First-principles data

Co<sub>3</sub>NiGeSi<sub>3</sub> in #146, -2% (0001) biaxial strain by GFN1-xTB (tight binding) -> volume 11.6 Å³ per atom
merenskyite (palladium ditelluride) by SCAN -> volume 23.9 Å³ per atom [lab value: volume = 23.90 Å³/atom (113 K, diffraction)]
SrLuCuS3 in Cmcm by GGA-PBE -> volume 21.4 Å³ per atom [lab value: volume = 21.15 Å³/atom (298 K, diffraction)]
Ti<sub>4</sub>NbN<sub>5</sub> in #166, under uniaxial strain of +1.6% in the [0001] direction by r²SCAN -> volume 9.8 Å³ per atom
WGeSi in #8, under uniaxial strain of -4.5% in the [010] direction by GGA-PBEsol -> volume 13.9 Å³ per atom
dicalcium germanide (Ca<sub>2</sub>Ge) in #194 by MACE-MPA-0 (machine-learned potential) -> volume 26.9 Å³ per atom [lab value: Ca2Ge (P63mc): volume = 31.39 Å³/atom (diffraction)]
Ti<sub>3</sub>Ni<sub>3</sub>Al<sub>2</sub> in #6, +2% (001) biaxial strain by GGA-PBEsol -> volume 13.5 Å³ per atom
SnSi7 in P-4m2 by GFN1-xTB (tight binding) -> volume 23.0 Å³ per atom
AlB5As6 in Amm2 by GFN1-xTB (tight binding) -> volume 17.4 Å³ per atom
zinc metagermanate (ZnGeO<sub>3</sub>) in #15, under uniaxial strain of +2.4% in the [001] direction by rigid-ion Morse (force field) -> volume 13.5 Å³ per atom
AuIn<sub>2</sub> in #160, under uniaxial strain of -0.75% in the [0001] direction by GGA-PBE -> volume 25.2 Å³ per atom [lab value: unstrained AuIn2 (Fm-3m): volume = 22.91 Å³/atom (diffraction)]
fcc nickel by GGA-PBE -> volume 10.9 Å³ per atom [lab value: volume = 10.94 Å³/atom (293 K, diffraction)]
AuZn<sub>2</sub> in #139, under uniaxial strain of +2.25% in the [110] direction by GGA-PBEsol -> volume 15.1 Å³ per atom
In<sub>2</sub>GaAlN<sub>4</sub> in #156, under uniaxial strain of +1.2% in the [0001] direction by PET-MAD-S 1.6+D3(BJ) (machine-learned potential) -> volume 13.1 Å³ per atom
SnGe in I-4m2, +1% uniaxial strain along [110] by r²SCAN -> volume 23.2 Å³ per atom
Fe2P-type Pt<sub>2</sub>Ge, under uniaxial strain of +2.25% in the [1-100] direction by GGA-PBEsol -> volume 15.3 Å³ per atom
CdZnSeTe in #156, +2.25% (11-20) biaxial strain by GGA-PBE -> volume 30.2 Å³ per atom
Nb4InC3 in P63/mmc by SevenNet-l3i5 (machine-learned potential) -> volume 13.6 Å³ per atom
AgVP<sub>2</sub> in #166 by vdW-DF-C09 -> volume 15.1 Å³ per atom
fluorite-type nickel disilicide, under uniaxial strain of +2.4% in the [001] direction by LAK -> volume 13.3 Å³ per atom [lab value: unstrained NiSi2 (Fm-3m): volume = 13.17 Å³/atom (diffraction)]
CoNi<sub>2</sub>Sn<sub>6</sub> in #139, -2.4% (001) biaxial strain by GGA-PBEsol -> volume 19.0 Å³ per atom
cubic cesium germanium tribromide by GGA-PBEsol -> volume 33.1 Å³ per atom
HfTi3O8 in P-4m2, +0.5% biaxial strain in the (100) plane by GGA-PBEsol -> volume 12.0 Å³ per atom
ScIn<sub>2</sub>GaO<sub>6</sub> in #146 by MACE-MPA-0 (machine-learned potential) -> volume 12.1 Å³ per atom